Crystal, Space group, Theory, Volume [Å³ per atom], measured
SrBiO3, P21/c, r²SCAN, 16, volume 15.38 Å³/atom (diffraction)
PtTaSi, No. 62, r²SCAN, 15, -
orthorhombic BeSiN2, Pna21, HSE, 8, volume 8.36 Å³/atom (diffraction)
Ni4YP2, No. 136, r²SCAN, 13, -
Cs2VF6, Cmcm, r2SCAN+U, 18, -
Sc5O6, No. 12, r²SCAN, 12, -
ScInTe3, R3m, r²SCAN, 34, -
Nd2ThSi4, Immm, r²SCAN, 22, -
MgGeF6, No. 148, r2SCAN+rVV10, 11, -
NbRuO4, No. 12, r²SCAN, 11, -
Ba3Na4P4, No. 71, r2SCAN+rVV10, 26, -
Th6Mn23-type Lu6Fe23, Fm-3m, r²SCAN, 15, -
TaYN2, No. 62, r²SCAN, 13, -
L10 MnGa, P4/mmm, r²SCAN, 14, -
Ra3Si4P6, P21/m, r²SCAN, 26, -
Mg5TeSe4, Immm, r²SCAN, 22, -